Simulation summary

[vdW-DF-cx] Ba2 O9 Sn3 Sr1 (P4/mmm) (remark: doubtful: the gap is so narrow that the bands may be inverted): CBM effective mass = 0.11 m_0
[LDA] N6 Ti3 V1 W2 (Amm2), under 2 GPa: calculated electronic band gap = 0.00 eV
[PET-OMat-S (machine-learned potential)] Hf1 O6 Pb2 Sn1 (Pmm2), +2% (010) biaxial strain, out-of-plane dimension fixed: strain energy Es = 9.997 meV/atom, mean in-plane normal stress in the tension-positive convention = 5.207 GPa
[r2SCAN] LaYGa2O6 (P4/mmm): calculated minimum direct energy gap = 4.004 eV
[MEAM (force field)] Co6 Cu1 (R3̄m), -2% isotropic strain within the (0001) plane: mean atomic volume = 10.9 A^3/atom
[LDA] W4MoC5 (Cm) (remark: doubtful: it includes the strain energy of another functional's geometry): heat of formation = -0.23 eV/atom
[HSE06] cubic zirconium(IV) oxide (Fm3̄m): calculated minimum direct energy gap = 5.464 eV; vs expt.: ZrO2 (monoclinic, P21/c): smallest direct gap 5.3 eV (electron energy loss spectroscopy)
[LDA] SnIn2Te4, sheet: work function = 5.11 eV
[PET-OMAD-S (machine-learned potential)] Mo1 Re1 S2 Te2 (Imm2), -1.2% isotropic strain within the (001) plane: mean atomic volume = 21.1 A^3/atom
[PBE] TiV2NbO8 (C2/m), -0.5% biaxial strain in the (010) plane: magnetic moment per atom = 0.25 μB/atom
[PBEsol] LaB₆ (lanthanum hexaboride) (Pm3̄m) (remark: without LO-TO splitting): highest-frequency Γ mode without LO–TO splitting = 1292 cm⁻¹; vs expt.: highest zone-centre phonon 1242 cm⁻¹ (A1g mode, Raman)
[PBE] B1 indium mononitride, under 3 GPa (remark: without LO-TO splitting): highest-frequency Γ mode without LO–TO splitting = 262 cm⁻¹; vs expt.: InN (F-43m): highest zone-centre phonon 457 cm⁻¹ (film, Raman scattering)
[HSE06@PBE] Hf3 N2 O3 (Cmcm), +2.25% axial strain in the [001] direction: calculated electronic band gap = 4.66 eV
[PBE] CsSrCl3 (P1): CBM effective mass = 0.43 m_0
[SevenNet-0 (machine-learned potential)] Sn2HfSiO8 (P2): mean atomic volume = 11.2 A^3/atom
[r2SCAN] AgHgAsS3 (Cc), -1.6% biaxial strain in the (010) plane: mean atomic volume = 22.3 A^3/atom; vs expt.: unstrained AgHgAsS3 (Cc): volume 21.86 Å³/atom (diffraction)
[PBEsol] ordered Ta₀.₅Nb₀.₅Co₂ (F4̄3m), ferromagnetic: electronic DOS in a window of about ±0.2 eV centered on the Fermi energy = 1.501 states/eV per atom, spin polarisation in the vicinity of the Fermi level = -5.71 %
[PET-OMAD-S+D3(BJ) (machine-learned potential)] RbPbI₃ (rubidium triiodoplumbate) (Pnma): mean atomic volume = 38.5 A^3/atom
[MACE-MPA-0 (machine-learned potential)] O6 Pb2 Sn1 Zr1 (P4mm): structural energy difference relative to the P4/mmm form = -34.30 meV/atom
[PBEsol] Ba1 O6 Pb1 Sn2 (Amm2), +1% isotropic strain within the (001) plane: min. optical phonon freq. at Γ (imag. as negative) = -41.47 cm⁻¹
[PBEsol] Al2 Mg1 O6 Zr1 (Imm2): calculated density = 4.638 g/cm^3, mean NN distance = 1.909 Å, lattice parameter a = 5.133 Å, b lattice parameter = 7.446 Å, c lattice constant = 4.974 Å, ⟨d⟩ from the Mg site to its 5 NNs = 2.123 Å
[PBE+D4] Ga1 In1 La1 (P6̄m2): calculated electronic band gap = 0.00 eV
[LDA] Mo1 S8 W1 Zr2 (P3m1) (remark: doubtful): electronic DOS in a window of about ±0.4 eV centered on the Fermi energy = 0.158 states/eV per atom
[PBEsol] Ge1 O6 Si2 (C222): lattice parameter a = 5.172 Å, b lattice parameter = 9.084 Å, c lattice constant = 5.695 Å, calculated density = 2.790 g/cm^3, mean NN distance = 1.640 Å
[LDA] O4 Pb1 Sn3 (Cm), under 0.5 GPa: CBM effective mass = 0.26 m_0
[PBE] CoFe2O4 (Fd-3m), +1.5% biaxial strain in the (001) plane: magnetic moment per atom = 0.71 μB/atom; vs expt.: unstrained CoFe2O4 (cubic spinel, Fd-3m): saturation moment per atom 0.5635 μB (5 K, magnetometry)
[PBEsol] TiS (P63/mmc), +1.6% uniaxial strain along [0001]: calculated electronic band gap = 0.00 eV
[HSE06] B1 lanthanum mononitride, +3% (001) biaxial strain, out-of-plane dimension fixed (remark: doubtful: the step to a band edge, which was taken from another method's bands, may not hold here): calculated electronic band gap = 0.88 eV
[vdW-DF2] CuPt (P4/mmm), at 4.5 GPa: mean atomic volume = 15.0 A^3/atom
[PBEsol] Al2 Ba1 O6 Ti1 (P4/mmm): calculated density = 5.452 g/cm^3, mean NN distance = 1.979 Å, lattice parameter a = 3.719 Å, c lattice constant = 7.378 Å, ⟨d⟩ from the Ti site to its 12 NNs = 2.490 Å
[LDA] NaLaO2 (R-3m): CBM effective mass = 0.46 m_0
[optB88-vdW] Cd2 S3 Zn1 (I4̄m2): calculated electronic band gap = 1.13 eV